LuYO2(O2) (space group Cm) by an optimally tuned hybrid with spin-orbit coupling → theoretical E_gap 7.11 eV
Ca2Pt2Sb (space group Immm) by DFT-r2SCAN → bulk modulus K 89 GPa
Al2SnO5 (space group Cmcm), interstitial iron atom by r2SCAN, against HSE06's band edges → donor depth below E_c 0.45 eV, acceptor charge transition level referenced to the VBM 4.65 eV, distance of the deepest charge transition level from the closer band edge 1.94 eV
I-Cu2MoS4 by DD-r2SCANH with spin-orbit coupling → theoretical E_gap 2.10 eV
MgTiN2 (space group R-3m), no spin by DFT-r2SCAN → density 4.26 g/cc, energy of cohesion 5.56 eV per atom
Cu2ZnSiSe4 (space group I-42m), neutral Cu vacancy by DFT-r2SCAN → change in net spin moment caused by a single vacancy 0.00 μB
Nb3B2 (space group P4/mbm) by DFT-r2SCAN → volume 12.7 Å^3/atom
Mg8Hg3RhS12 (space group P1), (001) surface, another cut by DFT-r2SCAN → surface energy γ 0.56 J/m2
Ca3TaO6 (space group R-3) by DFT-HSE06 → ΔE_f -2.83 eV per atom
Sc3OsO (space group Cmcm) by DFT-r2SCAN → elongation of the equilibrium crystal shape 1.15, flatness of the crystal's equilibrium form 1.02, fractional area of the dominant set of symmetry-equivalent faces on the Wulff polyhedron 22 %, mean specific surface energy of the Wulff polyhedron 1.485 J/m2, E_f of a 5 nm nanoparticle -1.338 eV per atom, sphericity of the equilibrium crystal shape 0.95
PtCdSi (space group P4/nmm) by DFT-r2SCAN → modulus of elasticity in shear 23 GPa, elastic modulus (E) 64 GPa
SrZnAsF (space group P4/nmm), (102) surface by DFT-r2SCAN (remark: on (102), next to As and Zn) → DFT-r2SCAN reaction barrier for H2 dissociation from the adsorbed molecular precursor 1.13 eV, dissociative adsorption barrier of gas-phase H2 (r2SCAN) 1.033 eV, r²SCAN transition state energy for dissociative chemisorption of H2 1.03 eV
BaMg2P2 (space group P-3m1) by G0W0 with spin-orbit coupling → theoretical E_gap 2.14 eV
HgZnS2 (space group R3m), (11-20) surface by r2SCAN+rVV10 → surface energy γ 0.43 J/m2
Mg2MnF6 (space group P-31m) by r2SCAN+U (remark: the magnetic order is undecided) → magnetization M 0.00 μB/atom
BaAl3Si (space group I4mm) by DFT-PBEsol → ΔE_f -0.28 eV per atom
BiRu2O6 (space group P-31m) by DFT-HSE06 → theoretical E_g^dir 0.80 eV, density 7.38 g/cc, ΔE vs. competing phases 32 meV atom⁻¹
(100)-oriented Tl2GeSe3 surface (space group P-1) by r2SCAN+rVV10 → VBM depth below vacuum 4.96 eV
Ag2InGaTe4 (space group I-4) by DFT-HSE06 → theoretical E_gap 1.08 eV [experiment: AgGa0.5In0.5Te2 (alloy, I-42d): band gap 1.16 eV (film, 295 K, optical absorption edge)]
CaZnTeSe (space group R3m) by r2SCAN+rVV10 → ΔE_f -1.20 eV per atom
(107)-oriented Co2Al3 surface (space group I4/mmm) by DFT-r2SCAN → work function φ 4.39 eV
Ba17PbCr12S36 (space group C2), (11-2) surface by DFT-r2SCAN (remark: may be polar) → surface energy γ 0.70 J/m2
Al4SiC4 (space group P63cm) by DFT-HSE06 → theoretical E_g^dir 2.76 eV [experiment: Al4SiC4 (hexagonal wurtzite-type Al4SiC4, P63mc): smallest direct gap 3.2 eV (phase modulated spectroscopic ellipsometry)]
Bi10Mo3O24 (space group C2), interstitial copper atom by r2SCAN, against HSE06's band edges → donor depth below E_c 0.87 eV, distance of the deepest charge transition level from the closer band edge 1.67 eV, acceptor charge transition level referenced to the VBM 2.95 eV